Simulation summary

WC run on AlGa₅As₄Sb₂ [P1], substitutional Ge on the Ga site (site 3 of 5), substituted fraction x = 1/10 (remark: doubtful: it includes the strain energy of another functional's geometry) finished: substitution energy E_sub = 0.82 eV
PBEsol run on LaAuSb2 [P4/nmm], (100) surface, 8.8 Å film finished: E_vac − EF = 3.61 eV
MACE-MPA-0+D3(BJ) (machine-learned potential) run on 4H-CdI2 [P63mc], sheet, 3 layers finished: cleavage energy Ecl = 0.23 J/m^2
PBE run on zincblende magnesium selenide, (110) surface, 6.3 Å slab finished: specific surface energy = 0.47 J/m^2
r2SCAN+D3(BJ) run on BiSbSe2Te [R3m], As substituting for Te, 25% As finished: calculated largest eigenvalue gap in the neighborhood of the Fermi level = 0.446 eV, calculated energy separation between the highest filled and lowest empty states = 0.000 eV [lab value: undoped BiSbSe2Te (alloy, R-3m): band gap = 0.16 eV (300 K, onset of infrared transmittance)]
HSEsol run on 2H-tungsten(IV) selenide, substitutional S on the Se site, substituted fraction x = 1/16 finished: calculated largest eigenvalue gap in the neighborhood of the Fermi level = 1.377 eV, calculated energy separation between the highest filled and lowest empty states = 1.377 eV [lab value: WSe2 (P63/mmc): band gap = 1.2 eV (n-type)]
AM05 run on ilmenite-type manganese metastannate, neutral Sn monovacancy, 40-atom simulation cell finished: calculated energy separation between the highest filled and lowest empty states = 0.000 eV
PBE run on IrNi [P4/mmm], (110) surface, 7.5 Å slab finished: calculated VBM–CBM gap = 0.00 eV
r2SCAN run on Mo₂W₃Ta₂ [Fmm2] finished: N(E) within ~0.4 eV of EF = 0.488 states/eV per atom
HSE06@PBE run on Janus SnSSe finished: calculated smallest valence-to-conduction band gap at the same k-point = 1.980 eV
PBEsol run on Al3As2Sb [P3m1], neutral Al vacancy (site 3 of 6), 48-atom cell finished: mean outward NN displacement Δr around the defect = -0.249 Å, greatest distance moved by any host atom = 0.653 Å
RPBE run on PdIrGe [P4/nmm], (100) surface, 3.8 Å slab finished: N(E) within ~0.2 eV of EF = 0.844 states/eV per atom
LDA run on NiTiSi₂ [Pmmn] finished: average volume per atom = 12.7 A^3/atom
PBEsol run on MnP-type tungsten monophosphide, (100) surface, 11.5 Å slab finished: E_vac − EF = 5.00 eV
PBE run on AlSb (aluminium antimonide) [F4̄3m], (110) surface, 13.2 Å slab finished: average distance from each atom to its closest neighbor = 2.680 Å, slab thickness between the outermost nuclei = 11.54 Å, minimum interatomic distance = 2.662 Å
PET-OMat-S (machine-learned potential) run on MgSiP2 [R-3m], (10-10) surface, 4.1 Å film finished: specific surface energy = 0.71 J/m^2
PBE run on MgCaAsBr [Pmm2], neutral Mg monovacancy, 32-atom simulation cell finished: mean outward NN displacement Δr around the defect = 0.371 Å, greatest distance moved by any host atom = 0.374 Å
SevenNet-0 (machine-learned potential) run on Ga₂InAsSb₂ [P3m1], (112̄0) surface, 4.3 Å slab finished: specific surface energy = 0.31 J/m^2
PBEsol run on SnCsI₂Cl [P4/mmm] (remark: doubtful: the cell and its end members may not have kept one structure) finished: energy relative to the composition-weighted average of CsSnI₃ and CsSnCl₃ in their Pm3̄m forms = 6.872 meV per atom
WC run on Zr₂BC [R3̄m] finished: N(E) within ~0.2 eV of EF = 0.430 states/eV per atom, mean magnitude of the group velocity on the Fermi surface = 5.500 10⁵ m/s
r2SCAN run on Al₃Cu₄AgPt₂ [Cm], (010) surface, 4.2 Å slab (remark: doubtful) finished: N(E) within ~0.2 eV of EF = 0.313 states/eV per atom
PBE+D3(BJ) run on TaS2 [R-3m], sheet, 3 layers finished: total density of states (TDOS) at EF = 0.492 states/eV per atom
r2SCAN+rVV10 run on MnOF [Pnma], 2D slab, 2 ML finished: N(E) within ~0.2 eV of EF = 0.159 states/eV per atom, DOS spin polarization near EF = 100 %, largest atomic spin magnetic moment = 3.807 Bohr magnetons
LDA run on SnSiGe2O8 [P-1] (remark: doubtful) finished: harmonic average of the effective mass of holes over crystal directions = 3.019 m₀
PBEsol run on FeCo [Cmmm], (010) surface, 4.0 Å slab finished: specific surface energy = 2.56 J/m^2
MACE-MPA-0 (machine-learned potential) run on WVTaSi₆ [I4mm] finished: B0 = 226 GPa
r2SCAN run on TaNbO5 [Pm], N substituting for O (next to 2 Ta), 1 in 20 finished: substitution energy E_sub = 5.30 eV
PBEsol run on CrTiC₂ [R3̄m], (112̄0) surface, 8.8 Å slab (remark: doubtful) finished: specific surface energy = 3.05 J/m^2
PBE run on ordered In₀.₅Ga₀.₅S, neutral S monovacancy (next to 3 Ga) in a sheet, 36-atom simulation cell finished: vertical height h between the lowest and highest atoms = 5.165 Å, mean outward NN displacement Δr around the defect = -0.191 Å, greatest distance moved by any host atom = 0.218 Å
PET-MAD-S 1.6 (machine-learned potential) run on HgCdSSe [R3m], neutral Se monovacancy, 28-atom cell, μi = μi(pure element) finished: E_f = 1.39 eV
vdW-DF-cx run on LiAlS2 [R3m], (11-20) surface, 11.3 Å film (remark: doubtful: it includes the strain energy of another functional's geometry) finished: specific surface energy = 0.53 J/m^2
r2SCAN run on ThOS [P4/nmm] finished: average ε∞ = 6.705, mean long-wavelength refractive index = 2.589